Computed values

With PET-OMAD-S (machine-learned potential), we obtain for ZnPb2S2Se (space group C2) (remark: without LO-TO splitting) a highest phonon wavenumber at q = 0 (without LO–TO splitting) of 262 cm^-1.
With vdW-DF2, we obtain for NbMoSi (space group Pnma) (at 15 GPa) a computed VBM–CBM gap of 0.00 eV.
With DFT-LDA, we obtain for carbon diselenide (space group Pbcn) an average volume per atom of 25.4 A^3/atom.
Calculations on ordered Ta0.5Nb0.5Co2 (space group P-6m2) with HSE12s yield an electronic density of states near the Fermi level (within about 0.4 eV) of 0.416 states/eV per atom, a degree of spin polarisation around EF of 11.77 % and a maximum site-projected spin moment of 2.330 Bohr magnetons.
With GGA-PBEsol, we obtain for ScGa3N4 (space group P-43m) a computed VBM–CBM gap of 2.35 eV.
With B1WC, we obtain for V2CoIrSi2 (space group P-4m2) (ε_[110] = -1%, uniaxial) a computed minimum vertical band gap of 1.338 eV.
With GGA-PBEsol, we obtain for Fe3Ni (space group Immm) (on the lattice of Fe3Pt) an average nearest-neighbour interatomic distance of 2.506 Å and an average of the 14 shortest interatomic distances from the Ni site of 2.695 Å.
Calculations on LuCuO3 (space group Pm-3m) (using the LaCuO3 cell parameters) with r²SCAN yield an electronic density of states near the Fermi level (within about 0.2 eV) of 0.214 states/eV per atom, a polycrystalline shear modulus in the Voigt-Reuss-Hill approximation of 67.95 GPa, a polycrystalline Young's modulus (Hill) of 174.7 GPa, a C11 of 260.3 GPa, a C12 of 73.73 GPa and a C44 of 54.85 GPa.
With GGA-PBEsol, we obtain for Mg2PSb3 (space group Cmc21) an average volume per atom of 30.6 A^3/atom.
Calculations on Nb3TeI7 (space group P3m1) (ε_[11-20] = +0.8%, uniaxial) with r²SCAN+D3(BJ) yield an E_strained − E_unstrained of 0.457 meV per atom and a uniaxial stress (+ tensile, − compressive) of 0.625 GPa.
With PET-OMat-S (machine-learned potential), we obtain for Ru3Mo2C2N3 (space group R3m) (at 16 gigapascals) an average volume per atom of 9.7 A^3/atom.
With mTASK, we obtain for Na2TlNbO4 (space group I-42m) (+2% equibiaxial strain in (110)) a hole conductivity effective mass (directional harmonic mean) of 2.330 m₀.
With TASK, we obtain for BaHOBr (space group P6_3mc) (using the SrHOBr cell parameters) an effective mass of electrons of 0.80 m₀.
With r²SCAN+D3(BJ), we obtain for C10H6Cl2N2S2 (space group P-1) (at 3 GPa) an average volume per atom of 10.7 A^3/atom. Experiment gives C10H6Cl2N2S2 (P-1) at ambient pressure a volume of 12.72 Å³/atom (153 K, diffraction).
Calculations on delta-GaSe (space group P63mc) with rVV10 yield an incompressibility of 31 GPa. Measurements on GaSe (P-6m2) find a bulk modulus of 28.6 GPa (the Reuss average, which is a lower bound, from measured elastic constants).
With r²SCAN, we obtain for MgWCo4Ga2 (space group P4/mmm) an average volume per atom of 12.4 A^3/atom.